r2SCAN run on ZnCd2SeTe2(0 1 0) surface (space group #44), thickness t = 8.8 Å finished: ionization potential = 5.5 eV
PBE run on ordered Cd0.5Hg0.5Se0.25Te0.75(11-20) surface (space group #160), thickness t = 6.9 Å finished: ionization potential = 5.2 eV
r2SCAN run on GaAl2In3P3As3(0 1 0) surface (space group #8), thickness t = 12.3 Å finished: ionization potential = 5.5 eV
r2SCAN run on In4GaAs5 (space group R3m), (11-20) surface, 6.4 Å film finished: ionization potential = 5.1 eV
r2SCAN run on zirconium(IV) sulfide (ZrS2) (space group #14), (0 0 1) surface plane, thickness t = 6.2 Å finished: ionization potential = 6.7 eV [experiment: ZrS2 (P-3m1): ionisation energy = 6.9 eV (single crystal, (001) face, photoemission threshold)]
PBE run on Ge2PBr, I substituting for Br in a sheet, 1 in 8 (remark: doubtful) finished: ionization potential = 5.0 eV
r2SCAN run on indium scandium aluminum oxide (InScAl2O6) (space group #14), (0 1 0) surface plane, thickness t = 7.7 Å finished: ionization potential = 6.6 eV
MS2 run on hafnium disulphide (HfS2), isolated sheet finished: ionization potential = 6.7 eV
HSE06 run on ordered Sc0.5Al0.5N(11-20) surface (space group #156), thickness t = 10.0 Å finished: ionization potential = 4.9 eV
LAK run on MoSTe (space group P-3m1), sheet, 5 layers (remark: doubtful) finished: ionization potential = 3.6 eV
r²SCAN+D3(BJ) run on BiSbSe2Te (space group R3m), sheet, 3 layers (remark: doubtful) finished: ionization potential = 5.4 eV
PBE run on tin(IV) sulfide (SnS2), isolated sheet finished: ionization potential = 6.8 eV